Computed values

Task: estimate the DFT-r2SCAN result for Hf4IrAs (P4/mcc).
Answer: lattice constant a 6.477 Å and lattice constant c 5.572 Å

Task: estimate the DFT-r2SCAN result for Ti substituting for Sc (site 2 of 2) in Sc6AsS5 (C2/m) (4.17% Ti).
Answer: lattice constant a 6.432 Å, lattice constant b 11.13 Å, lattice constant c 6.424 Å, mean distance from the doped site to its 6 nearest neighbours 2.591 Å and change in volume per atom -0.515 %

Task: estimate the DFT-r2SCAN result for MgSc4Zr (P4/mmm).
Answer: lattice constant a 3.240 Å, lattice constant c 13.77 Å, density 3.395 g/cm³, mean distance to the nearest neighbour 3.208 Å and shortest distance between two atoms 3.206 Å

Q: What does DFT-r2SCAN give for F6InLa (Fm-3m, #225)?
A: The lattice constant a is 8.814 Å.

Task: estimate the DFT-r2SCAN result for CrW (Imma, #74).
Answer: lattice constant a 3.023 Å, lattice constant b 4.257 Å, lattice constant c 8.542 Å, density 14.25 g/cm³, mean distance to the nearest neighbour 2.593 Å and shortest distance between two atoms 2.581 Å

Task: estimate the DFT-r2SCAN result for Ba2Bi2In2P (C2/m, #12).
Answer: lattice constant a 13.15 Å, lattice constant b 4.387 Å, lattice constant c 8.657 Å, density 6.763 g/cm³, mean distance to the nearest neighbour 2.927 Å and β of the conventional cell 110.4 °

Task: estimate the DFT-r2SCAN result for a substitutional silicon impurity at the carbon site in CSb2Ti6 (P-62m, #189) (1 of 6 replaced).
Answer: lattice constant a 6.977 Å, lattice constant c 3.507 Å, mean distance from the doped site to its 9 nearest neighbours 2.581 Å and change in volume per atom 1.709 %

Task: estimate the DFT-r2SCAN result for Ag5Cd (C2/m, #12).
Answer: lattice constant a 5.054 Å, lattice constant b 8.839 Å, lattice constant c 5.046 Å, density 10.16 g/cm³, mean distance to the nearest neighbour 2.916 Å and mean distance from Cd to its 12 nearest neighbours 2.931 Å

Q: What does DFT-r2SCAN give for a substitutional indium impurity at the gallium site in SC16 AsGa (Pa-3, #205) (1 of 16 replaced)?
A: The lattice constant a is 6.994 Å, the mean distance from the doped site to its 4 nearest neighbours is 2.637 Å and the change in volume per atom is 1.394 %.

Task: estimate the DFT-PBEsol result for KPrS2 (R-3m, #166).
Answer: lattice constant a 4.138 Å and lattice constant c 21.68 Å
In experiments on KPrS2 (R-3m), a = 4.185, c = 21.75 Å (α-NaFeO2 type, X-ray diffraction).

Q: What does r²SCAN+rVV10 give for a substitutional bromine impurity at the tellurium site (site 2 of 2) in ordered W0.5Mo0.5STe (P-3m1, #164) (dopant: Br, 25%)?
A: The lattice constant a is 3.302 Å, the lattice constant c is 26.91 Å, the mean distance from the doped site to its 3 nearest neighbours is 2.687 Å and the change in volume per atom is -1.782 %.

Task: estimate the DFT-r2SCAN result for a substitutional lead impurity at the germanium site (next to 6 Te) in Ge4SeSn2Te5 (Pm, #6) (1 of 8 replaced).
Answer: lattice constant a 4.571 Å, lattice constant b 4.248 Å, lattice constant c 18.80 Å, mean distance from the doped site to its 6 nearest neighbours 3.185 Å and change in volume per atom 2.409 %

Task: estimate the DFT-r2SCAN result for a substitutional tin impurity at the gallium site in GaZnZr4 (I422, #97) (1 of 4 replaced).
Answer: lattice constant a 6.790 Å, lattice constant c 5.353 Å, mean distance from the doped site to its 2 nearest neighbours 2.722 Å and change in volume per atom 2.163 %

Task: estimate the DFT-r2SCAN result for Ag2Al5Ni (R3m, #160).
Answer: lattice constant a 2.853 Å and lattice constant c 52.56 Å

Q: What does DFT-r2SCAN give for a substitutional cadmium impurity at the silver site in Ag3KNa2P2 (R-3m, #166) (1 of 12 replaced)?
A: The lattice constant a is 5.694 Å, the lattice constant c is 19.87 Å, the mean distance from the doped site to its 2 nearest neighbours is 2.489 Å and the change in volume per atom is 0.423 %.

Task: estimate the DFT-r2SCAN result for a substitutional chromium impurity at the silicon site in SiZr2 (I4/mcm, #140) (1 of 8 replaced).
Answer: lattice constant a 6.586 Å, lattice constant c 5.370 Å, mean distance from the doped site to its 10 nearest neighbours 2.773 Å and change in volume per atom 0.071 %

Task: estimate the DFT-HSE06 result for LiMoO4Rb (P63, #173).
Answer: lattice constant a 5.582 Å, lattice constant c 9.577 Å, density 3.243 g/cm³, mean distance to the nearest neighbour 1.949 Å and mean distance from Rb to its 3 nearest neighbours 2.934 Å

Task: estimate the DFT-HSE06 result for Ba2MgO3 (C2/c, #15).
Answer: lattice constant a 5.925 Å, lattice constant b 11.39 Å, lattice constant c 12.56 Å, density 5.443 g/cm³, mean distance to the nearest neighbour 2.195 Å and β of the conventional cell 92.90 °

Task: estimate the DFT-r2SCAN result for a substitutional arsenic impurity at the nitrogen site (site 1 of 2) in CN2Nb3 (P21, #4) (1 of 8 replaced).
Answer: lattice constant a 3.070 Å, lattice constant b 5.595 Å, lattice constant c 8.124 Å, mean distance from the doped site to its 6 nearest neighbours 2.441 Å and change in volume per atom 5.592 %

Q: What does DFT-r2SCAN give for Bi4CaY3 (P2/c, #13)?
A: The lattice constant a is 7.805 Å, the lattice constant b is 9.007 Å, the lattice constant c is 7.774 Å, the density is 7.368 g/cm³, the mean distance to the nearest neighbour is 3.154 Å and the β of the conventional cell is 109.5 °.

Q: What does DFT-r2SCAN give for Ca2In3Pt2Sn (Cm, #8)?
A: The lattice constant a is 10.62 Å, the lattice constant b is 4.427 Å and the lattice constant c is 7.702 Å.

Q: What does DFT-r2SCAN give for Ti3B4 (Immm)?
A: The lattice constant a is 3.032 Å, the lattice constant b is 3.257 Å and the lattice constant c is 13.72 Å.
Experimentally, Ti3B4 (Immm) has a = 3.259, b = 13.73, c = 3.032 Å (powder X-ray diffraction, on the paper's own axes).

Q: What does DFT-r2SCAN give for a substitutional vanadium impurity at the gallium site in zinc-blende GaN (F-43m, #216) (1 of 16 replaced)?
A: The lattice constant a is 4.506 Å, the mean distance from the doped site to its 4 nearest neighbours is 1.974 Å and the change in volume per atom is 0.515 %.

Q: What does DFT-r2SCAN give for a substitutional phosphorus impurity at the sulfur site in SSc4 (R-3m, #166) (1 of 7 replaced)?
A: The lattice constant a is 3.443 Å, the lattice constant c is 33.55 Å, the mean distance from the doped site to its 6 nearest neighbours is 2.545 Å and the change in volume per atom is 0.607 %.

Task: estimate the DFT-r2SCAN result for Nb8Ir (Fmmm).
Answer: lattice constant a 4.614 Å, lattice constant b 9.827 Å, lattice constant c 13.83 Å, density 9.910 g/cm³, mean distance to the nearest neighbour 2.792 Å and shortest distance between two atoms 2.782 Å

Q: What does DFT-r2SCAN give for a substitutional zirconium impurity at the yttrium site in In2N4ScY (P21/m, #11) (1 of 4 replaced)?
A: The lattice constant a is 5.696 Å, the lattice constant b is 3.306 Å, the lattice constant c is 10.95 Å, the mean distance from the doped site to its 6 nearest neighbours is 2.293 Å and the change in volume per atom is -0.898 %.

Q: What does DFT-r2SCAN give for AuCaIn (Pnma, #62)?
A: The lattice constant a is 7.371 Å, the lattice constant b is 4.600 Å and the lattice constant c is 8.445 Å.
When it is measured, a = 7.382, b = 4.594, c = 8.394 Å (diffraction, on the paper's own axes).

Q: What does DFT-r2SCAN give for a substitutional sulfur impurity at the phosphorus site (next to 3 Ga and 1 In) in Ga2InP3 (P2, #3) (1 of 12 replaced)?
A: The lattice constant a is 5.641 Å, the lattice constant b is 5.654 Å, the lattice constant c is 8.822 Å, the mean distance from the doped site to its 4 nearest neighbours is 2.497 Å and the change in volume per atom is 0.963 %.

Task: estimate the DFT-r2SCAN result for a substitutional chromium impurity at the manganese site in Ga5Mn2 (P4/mbm, #127) (1 of 12 replaced).
Answer: lattice constant a 8.791 Å, lattice constant c 2.691 Å, mean distance from the doped site to its 12 nearest neighbours 2.664 Å and change in volume per atom -0.196 %

Q: What does DFT-HSE06 give for As substituting for N (site 4 of 8) in YSc6GaN8 (Pmm2) (1 in 16)?
A: The lattice constant a is 4.588 Å, the lattice constant b is 4.604 Å, the lattice constant c is 9.212 Å, the mean distance from the doped site to its 6 nearest neighbours is 2.461 Å and the change in volume per atom is 5.104 %.

Task: estimate the DFT-PBEsol result for a substitutional tin impurity at the arsenic site (next to 2 Hf and 4 La) in As5HfLa4 (I4, #79) (1 of 15 replaced).
Answer: lattice constant a 9.423 Å, lattice constant c 5.985 Å, mean distance from the doped site to its 6 nearest neighbours 3.049 Å and change in volume per atom 1.146 %

Q: What does DFT-r2SCAN give for Sn substituting for P in In3GaPSb3 (P1) (1 in 4)?
A: The lattice constant a is 4.460 Å, the lattice constant b is 7.703 Å, the lattice constant c is 7.787 Å, the mean distance from the doped site to its 4 nearest neighbours is 2.735 Å and the change in volume per atom is 1.986 %.